Mg2S2SeTeZn2 (space group Pm, #6), 2/2 superlattice
functional: DFT-HSE06
volume: 24 Å³ per atom

C2NbSi (space group Pmc21, #26)
functional: DFT-r2SCAN
energy of formation: 0.0 eV per atom

AlGaSSe2 (space group Imm2, #44), 1/1 superlattice
functional: DFT-r2SCAN
onset of strong absorption (10 per μm): 3.781 eV
reflectance at 589 nm: 17.69 %
refractive index at 589 nm: 2.452
extinction coefficient at 589 nm: 0.000
refractive index at 193 nm: 2.371
extinction coefficient at 193 nm: 1.855

Cr4NbV (space group F-43m, #216), 1/1 superlattice
functional: revTPSS
reflectance at 589 nm: 67.77 %
refractive index at 589 nm: 4.750
extinction coefficient at 589 nm: 5.089
refractive index at 193 nm: 0.863
extinction coefficient at 193 nm: 2.750

HfMn2Nb (space group P4/mmm, #123)
functional: DFT-r2SCAN
calculated band gap: 0.0 eV

Br6Rb2Zr (space group Fm-3m, #225)
functional: DFT-r2SCAN
remark: doubtful
mean electron mass: 1.64 electron masses

SbSeU (space group P4/nmm, #129)
functional: BEEF-vdW
net moment: 0.9 μB per atom
measured: saturation moment per atom = 0.56 μB (5 K, spontaneous moment from easy-axis magnetisation)

NaLiSc2S4 (space group P3m1), 1 + 1 superlattice
functional: DFT-HSE06
median energy of the optical transitions: 6.444 eV

SnW3 (space group Pm-3n, #223)
functional: DFT-r2SCAN
remark: doubtful: two programs disagree under PBEsol
extinction coefficient at 589 nm: 3.087

MoP (space group Pnma)
functional: DFT-PBEsol
remark: doubtful: the average over energy may be far from the value at the Fermi level itself, and can even change the other way
density of states within about 0.4 eV of the Fermi level: 0.574 states/eV per atom

CoNiSi (space group Pnma, #62)
functional: DFT-r2SCAN
calculated band gap: 0.0 eV

CdHgPb2S3Se (space group R3m, #160), 2/2 superlattice
functional: DFT-r2SCAN
volume: 24 Å³ per atom